C5H6N6 (P2/c): theory against experiment

Volume: calculated: r2SCAN+rVV10 9.37 Å³/atom | lab: 9.91 Å³/atom (153 K, diffraction)